At the DFT-PBEsol level, monoclinic HfO2 [P21/c] shows a computed widest DOS gap near the Fermi level EF of 3.967 eV and a computed E_LUMO − E_HOMO of 3.967 eV. When it is measured, the band gap is 6.0 eV (monoclinic, approximate).
At the DFT (r2SCAN) level, Pb_{Sn} in HfSnO4 [Pmn2_1, #31] (1 in 4) shows a computed widest DOS gap near the Fermi level EF of 1.829 eV and a computed E_LUMO − E_HOMO of 1.829 eV.
At the BLYP level, Au substituting for Ni in rutile NiF2 [P42/mnm] (1 in 8) (remark: not the ground state) shows a computed widest DOS gap near the Fermi level EF of 0.290 eV and a computed E_LUMO − E_HOMO of 0.096 eV. In the lab, undoped NiF2 (P42/mnm) shows a band gap of 9.0 eV.
At the DFT-PBE level, neutral Ga_{Sc} in Sc3Al2GaN6 [R3, #146] (24-atom cell) shows a computed widest DOS gap near the Fermi level EF of 2.604 eV and a computed E_LUMO − E_HOMO of 2.604 eV.
At the DFT-PBE level, Ge_{In} in LiTl2InF6 [Fm-3m, #225] (1 in 4) shows a computed widest DOS gap near the Fermi level EF of 3.893 eV and a computed E_LUMO − E_HOMO of 0.000 eV.
At the mBJ level, Si substituting for B (site 4 of 4) in B6P5N [Cm] (1 in 24) shows a computed widest DOS gap near the Fermi level EF of 1.907 eV and a computed E_LUMO − E_HOMO of 0.000 eV.
At the HSE06@PBE level, a neutral H interstitial in α-cristobalite SiO2 [P41212] (24-atom cell) shows a computed widest DOS gap near the Fermi level EF of 5.370 eV, a computed E_LUMO − E_HOMO of 5.370 eV, a M_tot per cell of 1 μB and a largest on-site spin moment of 0.263 μB. In the lab, undoped SiO2 (amorphous, fused silica) shows a band gap of 9.0 eV (298 K).
At the HSE06@PBE level, neutral Mg_{i} in MgZn2S2Se [P3m1, #156] (under +1.5% of biaxial strain in the (0001) plane (on the ordered crystal's own axes), 24-atom cell) shows a computed widest DOS gap near the Fermi level EF of 1.035 eV and a computed E_LUMO − E_HOMO of 0.646 eV.
At the revPBE level, Li2PdO2 [Immm, #71] shows a computed widest DOS gap near the Fermi level EF of 1.098 eV and a computed E_LUMO − E_HOMO of 1.098 eV.
At the PBE+D3(BJ) level, neutral V_{Sb} (5-fold site) in Sb2SSeI2 [Pmn2_1, #31] (24-atom cell) shows a computed widest DOS gap near the Fermi level EF of 0.657 eV and a computed E_LUMO − E_HOMO of 0.099 eV.
According to rSCAN, Pb_{Sr} in SrCaTi2O6 [I-42m, #121] (1 in 4) has a computed widest DOS gap near the Fermi level EF of 2.500 eV and a computed E_LUMO − E_HOMO of 2.500 eV.
At the rev-vdW-DF2 level, In substituting for Al in delafossite AgAlO2 [R-3m] (1 in 7) shows a computed widest DOS gap near the Fermi level EF of 1.350 eV and a computed E_LUMO − E_HOMO of 1.350 eV. Experimentally, undoped AgAlO2 (3-layer polytype, R-3m) has a band gap of 3.2 eV (powder, diffuse reflectance).